We ran MACE-MPA-0 (machine-learned potential) on GaTaC2 in No. 160 and found that its formation energy is 0.3 eV/atom.
When ordered Hf0.25Zr0.75S2 in No. 121 is calculated with r2SCAN meta-GGA (remark: doubtful: it includes the strain energy of another functional's geometry), the formation energy is -1.6 eV/atom.
We ran r2SCAN meta-GGA on Nb2ZrTi2N5 in No. 8 (remark: doubtful: it includes the strain energy of another functional's geometry) and found that its formation energy is -1.6 eV/atom.
We ran rVV10 on GaAsP2Te6 in No. 146 and found that its formation energy is 0.1 eV/atom.
We ran PET-OMAD-S (machine-learned potential) on a 2D form of ordered GeS0.5Se1.5 and found that its formation energy is -0.2 eV/atom.
We ran DFT-LDA on NbSiC2 in P-3m1 (remark: doubtful: it includes the strain energy of another functional's geometry) and found that its formation energy is 0.1 eV/atom.
We ran LAK on MnFePt6 in No. 123 (remark: doubtful: it includes the strain energy of another functional's geometry) and found that its formation energy is -0.4 eV/atom.
We ran MACE-MPA-0 (machine-learned potential) on RuNi3Si8 in No. 65 and found that its formation energy is -0.4 eV/atom.
When CsCl-type RbI is calculated with r2SCAN meta-GGA, the formation energy is -1.8 eV/atom. Experimentally, RbI (B1, Fm-3m) has a formation enthalpy of -333.9 kJ/mol (298.15 K).
We ran GGA-PBEsol on Li2PbTiSe4 in No. 25 and found that its formation energy is -0.9 eV/atom.
When Zn2VAsO7 in No. 12 (C2/m chemical order, 100% hetero-pairs) is calculated with r2SCAN meta-GGA (remark: doubtful: it includes the strain energy of another functional's geometry), the formation energy is -1.9 eV/atom.
When Lu2Co3Si5 in No. 72 is calculated with GGA-PBE, the formation energy is -0.8 eV/atom.
When GaSb in No. 205 is calculated with rev-vdW-DF2, the formation energy is -0.1 eV/atom. When GaSb (F-43m) is measured, the formation enthalpy is -41.8 kJ/mol (298 K).
We ran r2SCAN meta-GGA on AlGa2N3 in No. 9 (remark: doubtful: it includes the strain energy of another functional's geometry) and found that its formation energy is -0.9 eV/atom.
We ran GGA-PBE on WMoSeTe3 in P3m1 (remark: doubtful: it includes the strain energy of another functional's geometry) and found that its formation energy is -0.2 eV/atom.
We ran GGA-PBEsol on L11 NiCu (remark: doubtful: it includes the strain energy of another functional's geometry) and found that its formation energy is 0.0 eV/atom.
We ran PET-OMat-S (machine-learned potential) on In2SbAlAs4 in P3m1 and found that its formation energy is -0.1 eV/atom.
When VW3CN3 in P3m1 is calculated with r2SCAN meta-GGA (remark: doubtful: it includes the strain energy of another functional's geometry), the formation energy is -0.5 eV/atom.
When TaVSe5 in No. 107 is calculated with GGA-PBEsol, the formation energy is -0.2 eV/atom.
We ran PBE+U on EuTa2Nb4O16 in No. 38 and found that its formation energy is -3.2 eV/atom.
When Ba5Co2BiO10 in Cm is calculated with PBE+U, the formation energy is -2.4 eV/atom.
When Au3In2Sn in No. 12 is calculated with AM05, the formation energy is -0.1 eV/atom.
When Ni3Ag3Sn2 in No. 160 is calculated with r2SCAN meta-GGA (remark: doubtful: it includes the strain energy of another functional's geometry), the formation energy is 0.1 eV/atom.
We ran PET-OMat-S (machine-learned potential) on AlBNAs in No. 156 (remark: doubtful: it includes the strain energy of another functional's geometry) and found that its formation energy is -0.3 eV/atom.
We ran GGA-PBEsol on TaWRh3Cu in No. 160 (remark: doubtful: it includes the strain energy of another functional's geometry) and found that its formation energy is 0.0 eV/atom.
We ran LAK on MgAgN in No. 216 and found that its formation energy is 0.3 eV/atom.
We ran MACE-MPA-0 (machine-learned potential) on ZrNiSi4 in No. 166 and found that its formation energy is -0.4 eV/atom.
When ordered Hf0.5Ti0.5N in No. 187 is calculated with SevenNet-l3i5 (machine-learned potential), the formation energy is -1.7 eV/atom.
When MnCuF4 in Cmmm is calculated with GGA-PBEsol, the formation energy is -1.9 eV/atom.
When VMo3Ge4Si4 in Imm2 is calculated with GGA-PBE, the formation energy is -0.3 eV/atom.
When Al3P2As in No. 156 is calculated with PBEsol+D3(BJ)-ATM, the formation energy is -0.5 eV/atom.
When B2 TiCu is calculated with GGA-PBEsol, the formation energy is 0.0 eV/atom. Measurements on TiCu (P4/nmm) find a formation enthalpy of -22.2 kJ/mol (powder, calorimetry).